3R-AgNiO2 (R-3m): theory against experiment

Volume
- calculated, r²SCAN+U: 11.47 Å³/atom
- calculated, DFT-PBE: 11.68 Å³/atom
- calculated, CHGNet 0.3.0 (machine-learned potential): 12.05 Å³/atom
- calculated, PET-OMat-S (machine-learned potential): 11.98 Å³/atom
- calculated, DFT-PBEsol: 11.09 Å³/atom
- calculated, DFT (r2SCAN): 11.31 Å³/atom
- experiment: 11.45 Å³/atom (diffraction)

Lattice constant c
- calculated, DFT-PBEsol: 18.24 Å
- calculated, DFT-PBE: 18.49 Å
- experiment: 18.37 Å (diffraction)

Lattice constant a
- calculated, DFT-PBEsol: 2.904 Å
- calculated, DFT-PBE: 2.961 Å
- experiment: 2.939 Å (diffraction)